[DFT (LDA)] Sc4AlN5 (space group C2/m) (remark: doubtful: the gap is so narrow that the bands may be crossed or inverted): computed minimum direct band gap = 1.222 eV
[GW (G₀W₀@PBE)] zinc-blende BP (space group F-43m), +1.2% biaxial strain in the (110) plane: computed minimum direct band gap = 4.030 eV [observed: BP (F-43m): smallest direct gap 4.25 eV (film, photo- and electroreflectance)]
[DFT-HSE06] cubic aluminum nitride (space group F-43m): computed minimum direct band gap = 5.545 eV [observed: AlN (F-43m): smallest direct gap 5.93 eV (film, spectroscopic ellipsometry)]
[DFT-PBE] In2GaAlO6 (space group Cm), uniaxial [010] strain of +1.6%: computed minimum direct band gap = 1.684 eV
[DFT (LDA)] SnPtSe4, sheet, -2% biaxial strain in its plane: computed minimum direct band gap = 1.141 eV
[GW (G₀W₀@PBE)] BeZnO2 (space group P3m1), -1.5% uniaxial deformation along [1-100], cell otherwise fixed: computed minimum direct band gap = 4.031 eV
[DFT-PBE] GeSi7 (space group R3m): computed minimum direct band gap = 1.325 eV
[PBE0@PBE] GaAl2As3 (space group P3m1): computed minimum direct band gap = 2.554 eV
[HSE06@PBE] lead hafnate (space group R3m): computed minimum direct band gap = 4.101 eV [observed: PbHfO3 (perovskite, Pbam): band gap 3.4 eV (optical measurement)]
[DFT-PBEsol] CuAu-ordered InGaP2: computed minimum direct band gap = 0.901 eV [observed: InGaP2 (alloy, F-43m): band gap 1.9 eV (295 K)]
[HSE06@PBE] cubic gallium(III) nitride, at 1.5 GPa: computed minimum direct band gap = 2.814 eV [observed: GaN (cubic, F-43m) at ambient pressure: band gap 3.3 eV]
[DFT-HSE06] ZnGe2O3, sheet: computed minimum direct band gap = 3.124 eV